Simulation summary

crystal  symmetry  system  method  remark  result  observed
NbCo2Al  P4/mmm, #123  (1 1 0)-oriented surface, film 5.9 angstroms in thickness  r²SCAN  doubtful: it includes the strain energy of another functional's geometry  surface energy 2.50 J/m2  -
MgCd2ZnS4  Cm  -  PBEsol  -  hole mass (harmonic mean over directions) 0.456 m_e; shear modulus (Hill average) 19.92 GPa; Young's modulus (Hill average) 54.09 GPa  -
Ge7C  P-43m, #215  -  PET-OMat-S (machine-learned potential)  -  energy of formation 0.29 eV/atom  -
InAlO3  R32, #155  Pb atom occupying an In lattice site (Pb_In), on 1 of 8 sublattice sites  LDA  doubtful: it includes the strain energy of another functional's geometry  substitution energy 2.93 eV  -
CrB-type nickel monoboride  -  -  PBE  -  lattice constant a 2.948 Å; lattice constant b 7.368 Å; lattice constant c 2.982 Å  a = 2.925, b = 7.396, c = 2.966 Å (diffraction, on the paper's own axes)
InGaO3  R-3, #148  -  PBEsol+D3(BJ)  -  theoretical band gap 1.91 eV  InGaO3 (β-Ga2O3 type, C2/m): band gap = 3.3 eV (approximate)
SnPtS2Se2  Pm, #6  free-standing 2D crystal, 2-layer  HSE06@PBE  doubtful  electron affinity 4.96 eV  -
Ti2CN  R-3m, #166  (10-10)-oriented surface, film 4.3 angstroms in thickness  r²SCAN  -  density of states within about 0.2 eV of the Fermi level 0.467 states/eV per atom  -
barium hexafluoroplumbate(IV)  R-3m, #166  at a (0001) biaxial strain of +1.6%  PBEsol  -  lattice constant a 7.699 Å; lattice constant c 7.521 Å  unstrained BaPbF6 (R-3m): a = 7.45, c = 7.53 Å (diffraction)
NbWO4  Cmmm, #65  neutral vacancy on the W sublattice (V_W), 24-atom host supercell, chemical potentials taken from the elemental phases  RPBE  doubtful: it includes the strain energy of another functional's geometry  defect formation energy 0.17 eV  -
CoPtSi4  P4/mmm, #123  Zn atom occupying a Co lattice site (Zn_Co), on 1 of 4 sublattice sites  PBEsol  -  density of states within about 0.4 eV of the Fermi level 0.255 states/eV per atom  -
Nb2AsP  Imm2, #44  Si atom occupying a P lattice site (Si_P), doped with 11.1% silicon  PBEsol  -  density of states within about 0.4 eV of the Fermi level 0.304 states/eV per atom  -
PtNiGeSi  Pmn2_1, #31  (1 0 0)-oriented surface, film 7.1 angstroms in thickness  PBEsol  -  surface energy 1.70 J/m2  -
zirconium dodecaboride  Fm-3m, #225  (0 0 1)-oriented surface, film 11.1 angstroms in thickness  PBEsol  -  surface energy 3.98 J/m2  -
Sb2SSeTe  P21/m  (010) surface, 8.1 Å film  rVV10  -  electron affinity 3.92 eV  -
NiZnSe2  R-3m, #166  -  r²SCAN  -  volume 16.9 Å³/atom  -